Simulation summary

Q: What does WC give for Mg2HgZnS4 (P3m1) (at 2 GPa)?
A: The calculated smallest direct gap is 1.173 eV.

Task: estimate the HSEsol result for beryllia (#136) (at 10 gigapascals).
Answer: calculated smallest direct gap 9.407 eV
In experiments on BeO (P63mc) at ambient pressure, the band gap is 10.6 eV.

Task: estimate the r²SCAN result for Al4As4BSb (#119).
Answer: calculated smallest direct gap 0.644 eV

Task: estimate the GGA-PBEsol result for γ-magnesium hydride (initial structure: Pbcn).
Answer: calculated smallest direct gap 3.517 eV

Task: estimate the r²SCAN result for lithium stannate (#65).
Answer: calculated smallest direct gap 3.391 eV

Task: estimate the r²SCAN result for CdHfF6 (Fm-3m) (at 16 GPa).
Answer: calculated smallest direct gap 7.404 eV

Task: estimate the DD-r2SCANH result for Sc2AlF9 (P-3m1).
Answer: calculated smallest direct gap 13.52 eV

Q: What does HSE give for H3LiMg (#161) (strained +1.5% in shear between [11-20] and [1-100])?
A: The calculated smallest direct gap is 5.440 eV.

Task: estimate the HSE result for AgCuMgSnTe4 (#82) (uniaxially strained by -2% along [001]).
Answer: calculated smallest direct gap 0.910 eV, energy relative to the unstrained cell 1.121 meV/atom and uniaxial stress, positive in tension -0.550 GPa

Task: estimate the DFT-LDA result for cotunnite hafnia ((001) biaxial strain, ε = -2.4%).
Answer: calculated smallest direct gap 3.096 eV
Experimentally, unstrained HfO2 (monoclinic, P21/c) has a smallest direct gap of 5.61 eV (powder, 300 K, diffuse reflectance).

Q: What does r2SCAN+D3(BJ)-ATM give for Cu2GaAlTe4 (I-42m) (on the lattice of Cu2InAlTe4)?
A: The calculated smallest direct gap is 0.445 eV.
Experiment gives Cu2GaAlTe4 (alloy, I-42d) a band gap of 1.65 eV (film, optical absorption).

Q: What does DD-RSH-CAM give for Cs2F6InRb (#225)?
A: The calculated smallest direct gap is 11.92 eV.